Q: What does PBE give for zinc-blende BP (F-43m) (at 4 GPa)?
A: The calculated smallest direct gap is 3.460 eV.
In experiments on BP (F-43m), the smallest direct gap is 4.25 eV (film, photo- and electroreflectance).

Task: estimate the PBEsol result for IrMo3 (P-6m2).
Answer: volume 15.1 Å³/atom

Task: estimate the PBEsol result for zinc-blende CdS (F-43m) (at 6 GPa).
Answer: elastic constant C44 20.17 GPa, Poisson's ratio (Hill average) 0.432, longitudinal speed of sound in a polycrystal 4.473 km/s, transverse speed of sound in a polycrystal 1.545 km/s and elastic Debye temperature 184.2 K
Experimentally, CdS (P63mc) at ambient pressure has a Poisson's ratio of 0.38. Experimentally, CdS (hexagonal, point group 6mm, P63mc) at ambient pressure has a longitudinal speed of sound of 4500 m/s (single crystal, extensional mode). Experimentally, CdS (wurtzite, P63mc) at ambient pressure has a transverse speed of sound of 1.84 km/s and a Debye temperature of 215 K (calorimetric, low-temperature limit).

Task: estimate the PBEsol result for GaInN2 (I-42d) (remark: without LO-TO splitting).
Answer: highest zone-center phonon frequency 631 cm-1

Q: What does PBE give for TiMo3 (Cmmm) (remark: without LO-TO splitting)?
A: The highest zone-center phonon frequency is 248 cm-1.

Q: What does MACE-MPA-0 (machine-learned potential) give for rock-salt InN (Fm-3m)?
A: The formation energy is 0.25 eV/atom.
As measured, InN (P63mc) has a formation enthalpy of -4.2 kcal/mol (298 K).

Q: What does PBEsol0 give for BeCdSSe (R3m)?
A: The calculated band gap is 3.57 eV.

Task: estimate the PET-OMAD-S (machine-learned potential) result for Li2RhGa (F-43m).
Answer: shear modulus (Hill average) 37.07 GPa, Young's modulus (Hill average) 97.72 GPa, elastic constant C11 112.4 GPa, elastic constant C12 78.01 GPa, elastic constant C44 61.66 GPa and Poisson's ratio (Hill average) 0.318

Task: estimate the PBEsol result for Be (P63/mmc).
Answer: density of states within about 0.4 eV of the Fermi level 0.070 states/eV per atom

Task: estimate the PET-MAD-S 1.6 (machine-learned potential) result for GaAl2PN4 (I-42m) (remark: doubtful: it relaxed to a cell whose proportions differ from the given one's by over 8%).
Answer: volume 10.5 Å³/atom

Q: What does HSEsol give for antifluorite Mg2Si (under uniaxial strain of +1% in the [111] direction)?
A: The calculated smallest direct gap is 2.481 eV.
As measured, unstrained Mg2Si (Fm-3m) has a smallest direct gap of 2.17 eV (roughly, at 77 K, by reflectivity).

Q: What does PET-OMat-S (machine-learned potential) give for C2SiW (P63mc) (remark: without LO-TO splitting)?
A: The highest zone-center phonon frequency is 796 cm-1.